Ge1 Li2 Mo1 N4 (I4̄) | SOGGA | volume 11.7 Å³ per atom
copper(I) oxide (Pn3̄m), -1.5% strain applied along the [110] axis | MS0 | volume 12.9 Å³ per atom [experiment: unstrained Cu2O (Pn-3m): volume 12.96 Å³/atom (diffraction)]
Cd2 Se1 Te1 (P3m1) | MACE-MPA-0 (machine-learned potential) | volume 33.6 Å³ per atom
Mg1 Na2 Se4 Sn1 (I4̄) | PBEsol | volume 28.7 Å³ per atom
LiNbOsSi (F-43m) | r2SCAN | volume 13.8 Å³ per atom
Sn1 V2 (I4/mmm) | MS-PBEl | volume 15.7 Å³ per atom
Se4 Sn5 Te1 (R3̄m) | HISS | volume 28.0 Å³ per atom
NaY2AgSe4 (P2/m), -1% uniaxial strain along [010] | r2SCAN | volume 24.7 Å³ per atom